Computed values

CdIrZn₂ (I4̄m2)
functional: PET-OMat-S (machine-learned potential)
lowest optical phonon frequency at Γ (imaginary shown as negative): 68.92 1/cm

LuPd₂Ag (P4/mmm), on the lattice of ScPd2Ag
functional: PET-OMat-S (machine-learned potential)
lowest optical phonon frequency at Γ (imaginary shown as negative): 113.2 1/cm

YGa₂AlN₄ (Pmm2)
functional: SevenNet-0 (machine-learned potential)
lowest optical phonon frequency at Γ (imaginary shown as negative): 117.2 1/cm

Zr₃S₅Te (P3m1), +3% uniaxial strain along [11-20]
functional: rVV10
lowest optical phonon frequency at Γ (imaginary shown as negative): 21.10 1/cm

TiAu₃ (Pm3̄m)
functional: EAM (force field)
lowest optical phonon frequency at Γ (imaginary shown as negative): 77.90 1/cm

Sr2K2AsPO8 (Amm2)
functional: PBEsol
lowest optical phonon frequency at Γ (imaginary shown as negative): 60.58 1/cm
one-third of the trace of the high-frequency dielectric tensor: 2.838
orientationally averaged refractive index in the long-wavelength limit: 1.685

GePb₅C₂ (R3m)
functional: PET-MAD-S 1.6 (machine-learned potential)
lowest optical phonon frequency at Γ (imaginary shown as negative): 12.31 1/cm

Mg₆TiO₈ (Fm3̄m), -0.75% uniaxial strain along [001]
functional: rigid-ion Morse (force field)
lowest optical phonon frequency at Γ (imaginary shown as negative): 157.0 1/cm

AgGa₃As₂Te₂ (P4̄m2)
functional: r2SCAN
lowest optical phonon frequency at Γ (imaginary shown as negative): 25.74 1/cm

Cu₂CdSiSe₃Te (Cm)
functional: PET-OMat-S (machine-learned potential)
lowest optical phonon frequency at Γ (imaginary shown as negative): 40.36 1/cm

Ni₂CuPb (I4/mmm)
functional: HSE06
lowest optical phonon frequency at Γ (imaginary shown as negative): 119.0 1/cm

Au₃Mn₂ (I4/mmm)
functional: r2SCAN
remark: not the ground state
lowest optical phonon frequency at Γ (imaginary shown as negative): 66.79 1/cm

2Ha-TaSe₂, +1.12% shear strain between [1-100] and [0001]
functional: rVV10
lowest optical phonon frequency at Γ (imaginary shown as negative): 15.85 1/cm

NiSn (P6₃/mmc), +0.75% uniaxial strain along [0001]
functional: HSE06
lowest optical phonon frequency at Γ (imaginary shown as negative): 135.0 1/cm

MgSi₅ (P6̄m2)
functional: HSE06
lowest optical phonon frequency at Γ (imaginary shown as negative): -58.56 1/cm

Ge₂SSe₃ (P1̄), on the lattice of Hf2SSe3
functional: rVV10
lowest optical phonon frequency at Γ (imaginary shown as negative): 50.23 1/cm

Ti₆SeO₅ (P6̄2m), -2% biaxial strain in the (10-10) plane
functional: GFN1-xTB (tight binding)
lowest optical phonon frequency at Γ (imaginary shown as negative): 46.51 1/cm

Pb2Cd2S3Se (R-3m), +2.4% shear strain between [1-100] and [0001]
functional: HSE06
lowest optical phonon frequency at Γ (imaginary shown as negative): 37.38 1/cm

KLi₂BiS₄ (I4̄2m)
functional: r2SCAN
lowest optical phonon frequency at Γ (imaginary shown as negative): 86.56 1/cm
one-third of the trace of the high-frequency dielectric tensor: 5.034
orientationally averaged refractive index in the long-wavelength limit: 2.244

In7As2Sb5 (R3m)
functional: PBEsol
lowest optical phonon frequency at Γ (imaginary shown as negative): 20.19 1/cm
κl,avg (300 K): 7.673 W/(m K)
basal-plane (⊥ c) lattice thermal conductivity at room temperature: 7.931 W/(m K)
lattice thermal conductivity κL along c at room temperature: 7.158 W/(m K)
mean phonon thermal conductivity κph at room temperature, excluding phonon-isotope scattering: 7.697 W/(m K)

Ta2NbWSe6 (R3)
functional: r2SCAN
remark: doubtful: it relaxed to a cell whose proportions differ from the given one's by over 8%
lowest optical phonon frequency at Γ (imaginary shown as negative): 29.51 1/cm

Ag₂AsS₃ (Imm2), -1.5% biaxial strain in the (100) plane
functional: r2SCAN
lowest optical phonon frequency at Γ (imaginary shown as negative): 38.91 1/cm

2H-WSe₂, -3% uniaxial strain along [0001]
functional: r²SCAN+D3(BJ)
lowest optical phonon frequency at Γ (imaginary shown as negative): 28.14 1/cm
κl,avg (300 K): 39.71 W/(m K)
basal-plane (⊥ c) lattice thermal conductivity at room temperature: 56.79 W/(m K)
lattice thermal conductivity κL along c at room temperature: 5.540 W/(m K)
mean phonon thermal conductivity κph at room temperature, excluding phonon-isotope scattering: 43.08 W/(m K)
measured: unstrained WSe2 (P63/mmc): thermal conductivity 2 W/(m K) (along c, bulk), thermal conductivity 40 W/(m K) (in the basal plane, 295 K, time-domain thermoreflectance)

Mo2SeTe3 (Pm)
functional: r²SCAN+D3(BJ)
lowest optical phonon frequency at Γ (imaginary shown as negative): 99.82 1/cm